Calculated properties

Calculations on InGa<sub>2</sub>Sb<sub>3</sub>As<sub>6</sub> [P3m1] with DFT-PBEsol yield an energy of formation of 0.04 eV/atom.

Calculations on Nb2GaC [R-3m] with DFT-HSE06 yield a bulk modulus of 176 GPa.

With DFT-HSE06, we obtain for NiVO<sub>4</sub> [P2/c] (at 1.5 GPa) a largest spin moment on one atom of 0.967 μB.

With rVV10, we obtain for C<sub>4</sub>Cl<sub>4</sub>S<sub>3</sub> [P-1] a calculated band gap of 1.46 eV.

With DFT-r2SCAN, we obtain for Cd<sub>4</sub>ZnSe<sub>3</sub>STe [C2] (C2 order with 50% unlike pairs) (remark: doubtful) a hole mass (harmonic mean over directions) of 0.281 m_e.

With PET-OMAD-S (machine-learned potential), we obtain for BeHg<sub>3</sub>S<sub>2</sub>Se<sub>2</sub> [R3m] an energy of formation of -0.26 eV/atom.

Calculations on YCuSi [P4/nmm] (at 1.5 GPa) with TM yield a volume of 17.6 Å³/atom. In the lab, YCuSi (P63/mmc) at ambient pressure shows a volume of 18.49 Å³/atom (diffraction).

Calculations on LiNi<sub>2</sub>As<sub>2</sub> [I4/mmm] with PET-OMat-S (machine-learned potential) yield an elastic constant C44 of 15.94 GPa, a Poisson's ratio (Hill average) of 0.394, a longitudinal speed of sound in a polycrystal of 4.205 km/s, a transverse speed of sound in a polycrystal of 1.761 km/s and an elastic Debye temperature of 237.5 K.

With v2-sregTM, we obtain for ZrSnSe<sub>2</sub>Te<sub>2</sub> [P2/m] a density of states within about 0.2 eV of the Fermi level of 0.325 states/eV per atom.

With DFT-PBEsol, we obtain for Fe<sub>2</sub>Pt<sub>3</sub>Pd<sub>7</sub> [C2/m] (+1.8% shear strain between [010] and [100]) a calculated band gap of 0.00 eV.

Calculations on Mg<sub>2</sub>HgZn<sub>2</sub>Te<sub>5</sub> [I-4m2] with DFT-PBEsol yield a bulk modulus of 43 GPa.

Calculations on Sn<sub>4</sub>S<sub>6</sub>SeTe [P3m1] (on the lattice of Zr4S6SeTe) with DFT-HSE06 yield a density of states within about 0.4 eV of the Fermi level of 0.100 states/eV per atom.

With DFT-HSE06, we obtain for Cs2Rb2KCuAs2 [R-3m] a calculated band gap of 1.16 eV.

Calculations on LaSb [P4/mmm] (on the lattice of PuSb) with DFT-PBEsol yield a density of states within about 0.2 eV of the Fermi level of 0.760 states/eV per atom and a mean Fermi velocity of 3.793 10⁵ m/s.

With vdW-DF2, we obtain for CoGaGe [P4/nmm] a density of states within about 0.2 eV of the Fermi level of 0.405 states/eV per atom, a spin polarisation near the Fermi level of 25.21 %, a largest spin moment on one atom of 0.503 μB, a magnetocrystalline anisotropy (positive for an easy axis) of 0.015 meV/atom, a magnetocrystalline anisotropy per volume (positive for an easy axis) of 0.173 MJ/m³ and an orbital moment of the most magnetic element of 0.028 μB.

Calculations on CsAu2Br3 [Cmcm] with DFT-PBEsol yield a density of 6.629 g/cm³, a mean distance to the nearest neighbour of 2.791 Å, a lattice constant a of 10.60 Å, a lattice constant c of 5.549 Å and a mean distance from the Au site to its 6 nearest neighbours of 2.770 Å.

With r2SCAN+D3(BJ), we obtain for C<sub>5</sub>H<sub>3</sub>ClN<sub>2</sub>O<sub>2</sub> [P1] a volume of 11.2 Å³/atom. Experiment gives it a volume of 11.50 Å³/atom (100 K, diffraction).

With HSE06+D3, we obtain for As<sub>2</sub>OS<sub>2</sub> [C2/m] a density of 3.983 g/cm³, a mean distance to the nearest neighbour of 2.073 Å, a lattice constant a of 10.59 Å, a lattice constant b of 3.841 Å, a lattice constant c of 9.656 Å and a β of the conventional cell of 102.3 °.

With DFT-HSE06, we obtain for scandium nitride [P4<sub>2</sub>/mnm] a mean electron mass of 0.50 m_e.

With DFT-r2SCAN, we obtain for potassium hexafluoroiridate(IV) [P-3m1] a density of states within about 0.2 eV of the Fermi level of 0.801 states/eV per atom, a spin polarisation near the Fermi level of -99.97 % and a largest spin moment on one atom of 0.710 μB.

With DFT-PBEsol, we obtain for CuAlTe2 [I-42d] (+0.8% uniaxial strain along [100]) a hole mass (harmonic mean over directions) of 0.241 m_e, an energy relative to the unstrained cell of 0.233 meV/atom and a uniaxial stress, positive in tension of 0.367 GPa.

With DFT-HSE06, we obtain for LiAl2IO6 [R3] a volume of 10.1 Å³/atom.

With DFT-r2SCAN, we obtain for Hf<sub>2</sub>NbVN<sub>4</sub> [Cm] a volume of 10.9 Å³/atom.

With DFT-PBEsol, we obtain for Pb<sub>2</sub>Sn<sub>2</sub>S<sub>3</sub>Te [Pmm2] (-3.6% uniaxial strain along [100], other dimensions held) an energy relative to the unstrained cell of 10.11 meV/atom and a uniaxial stress, positive in tension of -3.409 GPa.